monoclinic Sb2Si2O7 [#12] / SevenNet-0+D3(BJ) (machine-learned potential) (remark: doubtful: it relaxed to a cell whose proportions differ from the given one's by over 8%) / volume 13.2 Å³/atom
monoclinic Sn2Ge3Si [#8] / GGA-PBEsol / volume 25.9 Å³/atom
orthorhombic Ca2IrRhAl [#44] / GGA-PBEsol / volume 20.0 Å³/atom
monoclinic Fe5Ga [#12] / MACE-MPA-0 (machine-learned potential) / volume 12.2 Å³/atom
Mg2Ir2Si [P4/mbm] / r2SCAN meta-GGA / volume 16.2 Å³/atom
tetragonal Mg2ZrRh [#139] / GGA-PBEsol / volume 19.1 Å³/atom
D019 MoIr3 / PET-OMAD-S (machine-learned potential) / volume 14.2 Å³/atom [observed: volume = 14.29 Å³/atom (diffraction)]
monoclinic CrFe5Ni6 [#12] / MEAM (force field) / volume 11.5 Å³/atom
tetragonal La4Ni8AgAuSb6 [#121] / r2SCAN meta-GGA / volume 19.7 Å³/atom
Ca3TaN3 [Cmcm] / HSE06 hybrid DFT / volume 17.1 Å³/atom
hexagonal Hf3Ru3Ge2Si [#189] / MACE-MPA-0 (machine-learned potential) / volume 16.1 Å³/atom
tetragonal Nb3Ru4Al [#123] / PET-MAD-S 1.6 (machine-learned potential) / volume 15.3 Å³/atom
monoclinic Lu4SiCCl4 [#10] / rev-vdW-DF2 / volume 22.1 Å³/atom
rhombohedral NiGeO3 [#148] / r²SCAN+rVV10 / volume 9.5 Å³/atom
hexagonal Ti3Mo3Ge2Si [#189] / SevenNet-l3i5 (machine-learned potential) / volume 15.5 Å³/atom
rhombohedral ordered Cd0.75Zn0.25S0.25Te0.75 [#160] / MACE-MPA-0 (machine-learned potential) / volume 32.3 Å³/atom